DFT results

Compound & Space group & System & Functional & Remark & Result & measured \\
\hline
titanium oxide (TiO$_{2}$) & P6$_{2}$22, No. 180 & -1% biaxial strain in the (10-10) plane & DFT-PBE & without LO-TO splitting & top optical phonon 962 cm-1 & unstrained TiO2 (P42/mnm): highest zone-centre phonon = 828 cm⁻¹ (300 K, polarised Raman) \\
ZnGeN$_{2}$ & P3m1, No. 156 & +2.4% biaxial strain in the (10-10) plane & revPBE+D3(BJ) & - & volume 12.1 Å³/atom & unstrained ZnGeN2 (Pna21): volume = 11.40 Å³/atom (diffraction) \\
strontium calcium nickel oxide (Sr$_{3}$CaNi$_{2}$O$_{6}$) & Cm, No. 8 & - & DFT-r2SCAN & - & net moment 0.00 μB/atom & - \\
Co5Cu & P-3m1 & +1.6% biaxial strain in the (0001) plane & RPBE & - & density of states within about 0.2 eV of the Fermi level 1.056 states/eV per atom; spin polarisation near the Fermi level -69.91 %; largest spin moment on one atom 1.759 μB & - \\